Computed values

Ga2Te2S [Cc] by r2SCAN+SOC → band gap Eg including spin-orbit coupling (r2SCAN) 0.64 eV
Pd4Sb3ScSr2 [#115] by r2SCAN → average Bader volume of Sr 19.4 Å^3, average Bader volume of Sc 13.1 Å^3, average Bader volume of Pd 24.1 Å^3, average Bader volume of Sb 27.3 Å^3
La3Cu4Ag2 [C2/m] by r2SCAN → mean atomic volume 22 Å³/atom
Ti2MoAl [P4/mmm] by r2SCAN → B0 145 GPa
Mg2FeSbO6 [P21/m] by HSE06 → calculated Eg 3.8 eV
Ag6Au12Pd [#148] by r2SCAN → EFG Vzz (Pd) 2.10 ×10²¹ V/m², Pd-site field-gradient asymmetry parameter 0.00, magnitude of e²qQ/h at the Pd site 33.5 MHz, highest nuclear quadrupole resonance frequency of palladium 10.1 MHz, EFG Vzz (Ag) 1.15 ×10²¹ V/m², Ag-site field-gradient asymmetry parameter 0.22
Cs2LiGa3F12 [R-3m] by r2SCAN → n-type DOS effective mass 0.56 mₑ, electron effective density of states (Nc) at 300 K 1e+19 per cm³, E_CB2 − E_CB1 2.91 eV, hole effective mass 11 mₑ, density-of-states mass md* for holes 18 mₑ, Nv at 300 K 1.9e+21 per cm³
Br8Fe2LiRb [#12] by HSE06 → largest sphere-integrated Fe moment magnitude 3.93 μB, largest sphere-integrated Br moment magnitude 0.14 μB
BiO4Te [#9] by r2SCAN shifted to the HSE06 gap → refractive index along the b axis at 589 nm 2.28, principal refractive index at 589 nm (axis inclined 3° to c) 2.28, refractive index at 589 nm nearly parallel to a* 2.39
CdCu4Er [#216] by r2SCAN → imaginary part of the interband dielectric function at 3 eV 11, imaginary part of the interband dielectric function at 5 eV 5.8
MgAl2O4 [P3m1] by r2SCAN → mean atomic volume 9 Å³/atom [experiment: MgAl2O4 (Fd-3m): volume = 9.87 Å³/atom (diffraction)]
Co2RhSi2 [#127] by r2SCAN → shear modulus G 106 GPa, Young modulus 276 GPa, Poisson ratio 0.31, ρ 8.11 g/cm³, bulk modulus (K) 238 GPa, AU 0.08
MnCoPt6 [P4/mmm] by r2SCAN → maximum ρλ over the transport axes 10.6 ×10⁻¹⁶ Ω m²
AtCa2N [#194] by r2SCAN+SOC → band gap Eg including spin-orbit coupling (r2SCAN) 1.43 eV
F8Pb2Zr [#62] by r2SCAN → mean atomic volume 14 Å³/atom
ScRh6Ga5 [Cmmm] by r2SCAN → B0 201 GPa
CaGe2Pt5 [#71] by r2SCAN (remark: metallic, and in good metals electrons carry most of the heat) → bulk modulus divided by modulus of rigidity 2.68, longitudinal sound velocity 4.24 km s⁻¹, speed of sound (transverse waves) 2.12 km s⁻¹, average sound speed v_avg 2.37 km s⁻¹, Debye temperature θD 274 K, minimum lattice thermal conductivity 0.71 W/m·K
Ag3Sr3Zn8 [#71] by r2SCAN → mean atomic volume 20 Å³/atom
AgZn8Ga2 [C2/m] by r2SCAN → elastic modulus c11 184 GPa, elastic modulus c12 60.3 GPa, elastic modulus c13 66.1 GPa, elastic modulus c22 114 GPa, elastic modulus c23 60.9 GPa, elastic modulus c33 84.5 GPa
CRu2Sn2Y2 [#12] by r2SCAN → tin 5p occupation number per atom 2.9, mean energy of the filled tin 5p states measured from the Fermi level -2.98 eV, carbon 2p occupation number per atom 3.0, mean energy of the filled carbon 2p states measured from the Fermi level -4.65 eV
δ-NOTa by r2SCAN → magnitude of e²qQ/h at the O site 1.06 MHz, highest nuclear quadrupole resonance frequency of oxygen 0.293 MHz, EFG Vzz (N) -2.30 ×10²¹ V/m², N-site field-gradient asymmetry parameter 0.43, magnitude of e²qQ/h at the N site 1.14 MHz, highest nuclear quadrupole resonance frequency of nitrogen 0.972 MHz
AlLa3Se6 [#36] by r2SCAN+rVV10 → mean atomic volume 29 Å³/atom
Al2CuMnRh4 [#123] by r2SCAN → shear modulus G 95.1 GPa, Young modulus 247 GPa, Poisson ratio 0.30, ρ 9.16 g/cm³, bulk modulus (K) 205 GPa, AU 0.59
Ag2InZn [#99] by r2SCAN → reflectance (λ = 450 nm) 73 %, reflectance (λ = 550 nm) 73 %, reflectance (λ = 633 nm) 74 %, reflectance (λ = 650 nm) 74 %